Simulation summary

Mn2FeSi (space group F-43m), wavelength: 633, thickness: 10 / r²SCAN, from the optical spectrum / plasma frequency of the Drude term: 1.69 eV
beta-BaZrF6 / HSE / calculated Eg^dir: 8.69 eV
Cu3InO6 (space group Cmmm) / r²SCAN / enthalpy of formation: -0.89 eV atom⁻¹
Os2NbGa (space group Fm-3m) / r²SCAN / magnetic moment: 0.00 μB/atom
Fe2AlB2 (space group Cmmm), (041) slab / r²SCAN / specific surface energy: 2.25 J m⁻²
SrMg3SiN4 (space group I41/a) / r²SCANh, of the electrons alone, at long wavelengths / birefringence: 0.055 / refractive index: 2.114
Ag4Hg (space group I4/m) / Meep, on r²SCAN / wire-grid PER at 248 nm: 12.4 dB / pass-axis transmittance of the wire grid at 248 nm: 37 %
ZrFeCo (space group Imma) / r²SCAN / magnetic moment: 0.93 μB/atom
melilite-type Sr2ZnGe2OS6 / HSE / calculated Eg^dir: 3.67 eV [experiment: band gap = 3.73 eV (optical)]
AgIn3Sb2Te2 (space group P-4m2) / r²SCAN+rVV10 / elastic shear modulus: 17 GPa / modulus of elasticity in tension: 46 GPa
GaAl3N4 (space group Pmn21) / HSE / calculated E_gap: 4.98 eV [experiment: Al0.75Ga0.25N (alloy, wurtzite, P63mc): band gap = 5.25 eV (film, 300 K, deep-UV photoluminescence)]
Hg3F2 (space group Fdd2) / HSE / calculated E_gap: 0.47 eV